trigonal CaMg$_2$N$_2$ [P-3m1, trigonal] / RPBE / volume per atom: 14.0 A^3/atom
In [I41/amd] / MACE-MPA-0 (machine-learned potential) / volume per atom: 28.2 A^3/atom [experiment: In (I4/mmm): volume 25.49 Å³/atom (diffraction)]
hexagonal MoP / PBEsol / volume per atom: 14.1 A^3/atom [experiment: volume 14.35 Å³/atom (diffraction)]
cubic TaWCo$_6$ [Fm-3m, cubic] / LDA / volume per atom: 11.1 A^3/atom
monoclinic Sb$_2$S$_3$ [C2/m, monoclinic], uniaxial strain ∥ [100]: -3% / revPBE+D3(BJ) / volume per atom: 22.2 A^3/atom [experiment: unstrained Sb2S3 (Pnma): volume 24.25 Å³/atom (diffraction)]
2H-PbI$_2$ / r²SCAN+rVV10 / volume per atom: 42.6 A^3/atom [experiment: volume 41.79 Å³/atom (diffraction)]
rhombohedral LuAlO$_3$ [R-3, rhombohedral] / SevenNet-0 (machine-learned potential) / volume per atom: 11.0 A^3/atom
rhombohedral Sn$_3$ZnO$_4$ [R3m, rhombohedral] / LDA / volume per atom: 16.0 A^3/atom